Computed values

formula & symmetry & system & theory & remark & cell volume per atom [Å^3/atom] & expt. \\
\hline
1T'-tantalum(IV) telluride & No. 12 & (100) plane strained biaxially by -1.5% & rev-vdW-DF2 & - & 26 & unstrained TaTe2 (C2/m): volume = 26.32 Å³/atom (diffraction) \\
C22H18Cl2N2Pd & P-1 & - & rVV10 & - & 10 & volume = 10.53 Å³/atom (200 K, diffraction) \\
Sc3Ag2In & No. 123 & - & r2SCAN-L & - & 21 & - \\
fluorite-type silicon(IV) oxide & - & - & PBEsol & - & 8 & SiO2 (P3121): volume = 12.58 Å³/atom (diffraction) \\
Ti3AuIn2 & No. 123 & (001) plane strained biaxially by +1.5% & PBEsol & - & 18 & - \\
TaMo2Se2Te4 & No. 156 & - & LDA & - & 24 & - \\
Cr3Al2B2 & No. 65 & - & PBEsol & not the ground state & 10 & - \\
ScInS2 & No. 194 & (10-10) plane strained biaxially by -1% & r2SCAN+rVV10+SOC & - & 22 & - \\
LuZnPO & No. 166 & - & MACE-MPA-0 (machine-learned potential) & - & 16 & - \\
Mn2CoInN & No. 123 & - & SevenNet-l3i5 (machine-learned potential) & - & 12 & - \\
InSe (indium(II) selenide) & No. 12 & (100) plane strained biaxially by -0.5% & rVV10 & doubtful: it relaxed to a cell whose proportions differ from the given one's by over 8% & 28 & - \\
PbSnMgTe3 & No. 44 & (100) plane strained biaxially by +3% & HSE06 & - & 32 & - \\